DFT results

GAM run on Sr₂HgSn (P4/mmm), P4/mmm-ordered, unlike-pair fraction 67% finished: density of states within about 0.4 eV of the Fermi level = 0.522 states/eV per atom
r2SCAN meta-GGA run on Co₂AgCu (R3̄m), parallel (FM) spin order finished: density of states within about 0.4 eV of the Fermi level = 0.608 states/eV per atom, spin polarisation near the Fermi level = -54.24 %, largest spin moment on one atom = 1.914 μB
OFR2 run on triiron boride (I4̄2m), +3% biaxial strain parallel to (001) finished: density of states within about 0.4 eV of the Fermi level = 0.727 states/eV per atom, spin polarisation near the Fermi level = -11.21 %, largest spin moment on one atom = 2.149 μB
r2SCAN meta-GGA run on In₃AsSb₂ (P3̄m1), P3̄m1-ordered, unlike-pair fraction 33% finished: density of states within about 0.4 eV of the Fermi level = 0.507 states/eV per atom
HSE06 hybrid DFT run on CoPt₂Ni₈ (C2/m), -1% biaxial strain parallel to (010) finished: density of states within about 0.4 eV of the Fermi level = 0.314 states/eV per atom, spin polarisation near the Fermi level = -30.84 %, largest spin moment on one atom = 2.149 μB
r2SCAN+SOC run on La₄Zn₄Al₃In (Pm) finished: density of states within about 0.4 eV of the Fermi level = 0.525 states/eV per atom
HSE06 hybrid DFT run on Gd₂Ni₈SiGe (Immm) finished: density of states within about 0.4 eV of the Fermi level = 0.394 states/eV per atom, spin polarisation near the Fermi level = 5.37 %, largest spin moment on one atom = 7.140 μB
r2SCAN meta-GGA run on Ba₂CoNiN₂ (Pmmm) finished: density of states within about 0.4 eV of the Fermi level = 0.434 states/eV per atom, largest spin moment on one atom = 1.441 μB
r2SCAN meta-GGA run on HfCo2Sn (P42/mmc), spins ferromagnetic finished: density of states within about 0.4 eV of the Fermi level = 0.287 states/eV per atom, spin polarisation near the Fermi level = 76.70 %, largest spin moment on one atom = 1.214 μB
DFT-LDA run on C₁₀H₄P₂S₂ (P2₁/c) (remark: doubtful: the k-mesh, or the interpolation on it, may be too coarse) finished: density of states within about 0.4 eV of the Fermi level = 0.123 states/eV per atom
DFT (PBEsol) run on Ti2Nb4Ni9 (Cm) finished: density of states within about 0.4 eV of the Fermi level = 0.959 states/eV per atom
r2SCAN+rVV10 run on Ge₇SiC₈ (R3m), under 1 GPa pressure finished: density of states within about 0.4 eV of the Fermi level = 0.142 states/eV per atom
r2SCAN+SOC run on La₁₂Ga₃Al (P4/mmm) finished: density of states within about 0.4 eV of the Fermi level = 1.111 states/eV per atom
GAM run on Mo₃GaC₂ (P6₃/mmc) finished: density of states within about 0.4 eV of the Fermi level = 0.681 states/eV per atom
SCAN run on skutterudite LaOs₄As₁₂, under 9 GPa pressure finished: density of states within about 0.4 eV of the Fermi level = 0.488 states/eV per atom
DFT-LDA run on Pt₃TiTeSe₇ (Cm), +1.6% equibiaxial strain in (001), other strain components zero finished: density of states within about 0.4 eV of the Fermi level = 0.259 states/eV per atom
r2SCAN meta-GGA run on MnFe₁₄Al (Cmmm), +1.5% axial strain in the [001] direction finished: density of states within about 0.4 eV of the Fermi level = 0.746 states/eV per atom, spin polarisation near the Fermi level = -17.84 %, largest spin moment on one atom = 2.597 μB
PBEsol+SOC run on L10 PtNi (P4/mmm) finished: density of states within about 0.4 eV of the Fermi level = 1.558 states/eV per atom, largest spin moment on one atom = 0.554 μB, largest orbital moment on one atom, in size = 0.059 μB; vs measured: Ni0.5Pt0.5 (alloy, Fm-3m): ordered moment 0.28 μB (for Ni, magnetic diffuse neutron scattering)
MVS run on Ni₃AuSn₂ (P6₃/mmc), -0.75% biaxial strain parallel to (0001) finished: density of states within about 0.4 eV of the Fermi level = 0.497 states/eV per atom
OFR2 run on Zr6IrBiSb (P-62c) finished: density of states within about 0.4 eV of the Fermi level = 0.812 states/eV per atom
r2SCAN meta-GGA run on Sc₅Hf₃O₈ (R3̄m) finished: density of states within about 0.4 eV of the Fermi level = 0.396 states/eV per atom
SOGGA run on MgV₅O₁₂ (C2) finished: density of states within about 0.4 eV of the Fermi level = 0.363 states/eV per atom, spin polarisation near the Fermi level = 49.26 %, largest spin moment on one atom = 1.835 μB
DFT (PBEsol) run on LiZrPdAl (P-43m) finished: density of states within about 0.4 eV of the Fermi level = 0.299 states/eV per atom
r2SCAN meta-GGA run on Rh₃Ni₃Ru₂Al₈ (P4/mmm) finished: density of states within about 0.4 eV of the Fermi level = 0.327 states/eV per atom
HSE06+D3(BJ) run on Nb₄TeS₇ (P3m1), [112̄0], [0001] shear strain component = +3.38% finished: density of states within about 0.4 eV of the Fermi level = 0.411 states/eV per atom
r2SCAN meta-GGA run on La₅Cd₂Sn (I4/mcm) finished: density of states within about 0.4 eV of the Fermi level = 1.166 states/eV per atom
LDA+U run on CuMoSe₄ (P1̄) finished: density of states within about 0.4 eV of the Fermi level = 0.507 states/eV per atom
DFT (PBEsol) run on Sc₅Hf₃C₈ (R3̄m) finished: density of states within about 0.4 eV of the Fermi level = 0.517 states/eV per atom
DFT (PBEsol) run on FeCoRuGe (R3m) finished: density of states within about 0.4 eV of the Fermi level = 0.857 states/eV per atom, spin polarisation near the Fermi level = -49.45 %, largest spin moment on one atom = 2.848 μB
DFT-LDA run on TaMo2PtSe8 (P2/m) finished: density of states within about 0.4 eV of the Fermi level = 0.616 states/eV per atom
r2SCAN meta-GGA run on ScMn₂Al₅ (I4/mmm) finished: density of states within about 0.4 eV of the Fermi level = 0.382 states/eV per atom, largest spin moment on one atom = 2.634 μB
DFT-LDA run on Pt₁₀PbGe (Pmmm), keeping the Pt₁₀SnPb lattice finished: density of states within about 0.4 eV of the Fermi level = 0.874 states/eV per atom